Task: estimate the DFT-PBEsol result for BeCuGaSe3 (Cm) (remark: doubtful).
Answer: hole effective mass m_h* harmonically averaged over directions 0.289 m_0

Q: What does MACE-MPA-0 (machine-learned potential) give for Sr3CaSn2O8 (Pm)?
A: The ΔH_f is -2.55 eV atom⁻¹.

Q: What does DFT-PBEsol give for Nb4VRu (P4/mmm)?
A: The resistivity ρ at 300 K is 15.9 μΩ-cm.

Q: What does DFT-r2SCAN give for Sr4As2N (I4/mmm) (cell parameters taken from Sr4Au2N)?
A: The average DOS within approximately ±0.2 eV of the Fermi level is 0.734 states/eV per atom.

Q: What does revTPSS give for Sr2CaLaIr (P4/mmm)?
A: The atomic volume is 39.7 Å³ per atom.

Task: estimate the DFT (LDA) result for MgSO4 (Cmcm).
Answer: atomic volume 10.6 Å³ per atom
Measurements on it find a volume of 10.96 Å³/atom (4 K, diffraction).

Task: estimate the DFT (LDA) result for Ta2O5 (Cmmm) ([100]–[010] shear strain: +1.8%).
Answer: calculated VBM–CBM gap 2.08 eV
Experiment gives unstrained Ta2O5 (phase not stated) a band gap of 4.0 eV (approximate).

Task: estimate the DFT-PBEsol result for Cu ([001]–[110] shear strain: +5.4%).
Answer: average DOS within approximately ±0.2 eV of the Fermi level 0.298 states/eV per atom, average v_F 10.87 10⁵ m/s, Drude ħω_p (rms average over x, y and z) 9.116 eV, product of resistivity and electron mean free path, averaged over directions 6.484 10⁻¹⁶ Ω m² and τ 5.067 GPa
Experiment gives unstrained Cu (Fm-3m) a plasma energy of 8.76 eV (Drude fit to optical data).

Task: estimate the WC result for BaInGe (Pnma).
Answer: average DOS within approximately ±0.4 eV of the Fermi level 0.342 states/eV per atom

Q: What does DFT-r2SCAN give for MnVF6 (R-3)?
A: The atomic volume is 12.5 Å³ per atom.

Q: What does DFT-PBEsol give for tetragonal rutile SnO2 ((100) in-plane biaxial strain of +0.75%) (remark: without LO-TO splitting)?
A: The highest phonon wavenumber at q = 0 (without LO–TO splitting) is 727 cm-1.
Measurements on unstrained SnO2 (rutile (cassiterite), P42/mnm) find a highest zone-centre phonon of 773 cm⁻¹ (Raman).

Task: estimate the DFT-PBEsol result for AlB2-type CrB2 ((11-20) in-plane biaxial strain of +1.5%).
Answer: magnetic moment 0.26 μB per atom

Q: What does WC give for Sc2NbVSi2 (P-4m2)?
A: The average DOS within approximately ±0.4 eV of the Fermi level is 0.838 states/eV per atom and the near-E_F spin polarization is 0.46 %.

Q: What does DFT-PBEsol give for MgBeCd4Se2Te4 (C2) (remark: doubtful)?
A: The relative permittivity ε_r (electronic contribution, averaged over directions) is 7.899 and the long-wavelength index of refraction (isotropic average) is 2.810.

Task: estimate the r2SCAN+rVV10 result for Zr4RuPd (P4/mmm).
Answer: average DOS within approximately ±0.2 eV of the Fermi level 0.756 states/eV per atom

Task: estimate the GFN1-xTB (tight binding) result for SiGe4C (P3m1) (+2.25% uniaxial strain parallel to [1-100]).
Answer: average DOS within approximately ±0.2 eV of the Fermi level 0.144 states/eV per atom, strain energy -0.646 meV per atom and σ (uniaxial, tension positive) -0.618 GPa

Task: estimate the PBE0 result for wurtzite InN (P63mc) (-0.8% uniaxial strain along [11-20]).
Answer: atomic volume 15.4 Å³ per atom
Measurements on unstrained InN (P63mc) find a volume of 15.39 Å³/atom (diffraction).

Q: What does PBEsol0 give for ZnGeSe2 (R3m)?
A: The calculated direct gap E_g,dir is 2.295 eV.

Task: estimate the DFT-PBEsol result for YGaO3 (R-3c) (remark: without LO-TO splitting).
Answer: highest phonon wavenumber at q = 0 (without LO–TO splitting) 706 cm-1

Task: estimate the DFT (LDA) result for NaLiBaSnO4 (I-4).
Answer: m_e* 0.40 m_0

Task: estimate the DFT-HSE06 result for PbWO4 (Cmcm) (remark: doubtful).
Answer: m_e* 0.63 m_0

Task: estimate the r2SCAN+SOC result for MnRh2Al3 (P4/mmm) ((110) in-plane biaxial strain of +2%).
Answer: magnetic moment 0.46 μB per atom

Q: What does DFT-HSE06 give for LaAlO3 (Imma)?
A: The atomic volume is 10.8 Å³ per atom.
Measurements on LaAlO3 (Pm-3m) find a volume of 11.11 Å³/atom (diffraction).

Q: What does rev-vdW-DF2 give for SiTe (Cmc21) (remark: without LO-TO splitting)?
A: The highest phonon wavenumber at q = 0 (without LO–TO splitting) is 497 cm-1.